| crystal | symmetry | case | theory | remark | result | experimental value |
|---|---|---|---|---|---|---|
| orthorhombic zinc silicon nitride | Pna2$_{1}$, No. 33 | - | rVV10 | - | heat of formation -0.8 eV per atom | - |
| BaZnP2O7 | P-1 | - | HSE06+D3 | - | computed smallest valence-to-conduction band separation at the same k-point 6.63 eV | - |
| orthorhombic PdSe2 | Pbca | - | r²SCANh | - | computed band gap 1.0 eV | band gap = 0.4 eV (thermal gap) |
| triclinic SnAu$_{2}$K$_{2}$S$_{4}$ | P-1, No. 2 | - | AM05 | - | computed band gap 1.7 eV | band gap = 2.75 eV (triclinic) |
| orthorhombic iron ditelluride | - | at the r²SCAN equilibrium geometry | HSE06 with spin-orbit coupling | - | computed smallest valence-to-conduction band separation at the same k-point 1.46 eV | - |
| alpha-uranium disilicide | - | - | r²SCAN+D3 | - | heat of formation -0.4 eV per atom | formation enthalpy = -131 kJ/mol (direct-reaction calorimetry) |
| calcite-type ferric borate | - | - | DFT-LDA | the same as without the splitting, since it is a metal in LDA | NAC-corrected ω$_{max}$ at Γ 1239 cm-1 | - |
| ZB indium(III) phosphide | - | - | revPBE+D3 | - | cell volume per atom 25 Å^3/atom | volume = 25.41 Å³/atom (diffraction) |
| spinel cadmium indate | - | - | DFT (PBEsol) | - | heat of formation -1.5 eV per atom | - |
| normal spinel magnesium aluminum oxide | - | - | r²SCAN+D3 | - | high-frequency dielectric constant ε$_{∞}$ 2.90 | electronic permittivity = 2.95 (square of refractive index, labelled sodium D line) |
| orthorhombic tantalum(V) nitride | - | - | r²SCAN-L | - | heat of formation -1.2 eV per atom | formation enthalpy = -849.8 kJ/mol (powder, high-temperature oxide melt drop solution calorimetry) |
| thenardite-type cadmium orthosilicate | - | - | PET-OMAD, Reuss's bound at 300 K, on a structure that the potential relaxed and DFT didn't | - | B$_{0}$ 113 GPa | bulk modulus = 119.2 GPa (single crystal, 298 K, single-crystal X-ray diffraction in a diamond-anvil cell to 9.51 GPa) |
| cubic silicon pyrophosphate | Pa-3, No. 205 | - | HSEsol | - | cell parameter a 7.636 Å | a = 7.48 Å (K6_1 type) |
| tetragonal BTO | P4mm, No. 99 | - | r²SCAN+rVV10 | - | cell parameter a 3.967 Å; cell parameter along the c axis 4.065 Å | a = 3.98, c = 4.03 Å (tetragonal) |
| B1 rubidium bromide | - | - | vdW-DF3-opt2 | - | TO(Γ) frequency 94.4 cm-1 | zone-centre TO phonon = 88 cm⁻¹ (infrared reflectivity oscillator fit) |
| paramelaconite (Cu$_{4}$O$_{3}$) | - | - | BEEF-vdW | - | cell parameter a 5.983 Å; cell parameter along the c axis 9.943 Å | a = 5.837, c = 9.932 Å (paramelaconite) |
| rocksalt hafnium monocarbide | - | - | SCAN | - | cell volume per atom 12 Å^3/atom | - |
| rhombohedral boron subphosphide (B$_{6}$P) | R-3m, No. 166 | - | r²SCAN0 | - | computed smallest valence-to-conduction band separation at the same k-point 4.31 eV | - |
| NbF5 | C2/m | - | r²SCAN0 | - | cell volume per atom 14 Å^3/atom | volume = 14.72 Å³/atom (diffraction) |
| SrSn2Se4 | Fdd2 | - | PBE0 | it relaxed far from the starting structure | heat of formation -0.9 eV per atom | - |
| tetragonal barium manganese arsenide (BaMn$_{2}$As$_{2}$) | I4/mmm, No. 139 | - | r²SCAN0 | - | m$_{spin}$(Mn) 4.36 μ_B | ordered moment = 3.9 μB (ThCr2Si2 type, for Mn) |
| MgO | Fm-3m | - | r²SCAN+D3 | - | high-frequency dielectric constant ε$_{∞}$ 2.99 | electronic permittivity = 2.95 (NaCl type, infrared reflectivity oscillator fit) |
| niobium tin carbide MAX phase | - | - | r²SCAN+D4 | - | B$_{0}$ 175 GPa | bulk modulus = 180 GPa (211 MAX phase, hexagonal, powder, 300 K, high-pressure synchrotron XRD in DAC) |
| M'-type yttrium tantalate | - | - | SCAN | - | heat of formation -3.6 eV per atom | formation enthalpy = -2067 kJ/mol (M' monoclinic, powder, 298 K, oxide melt solution calorimetry with literature oxide enthalpies) |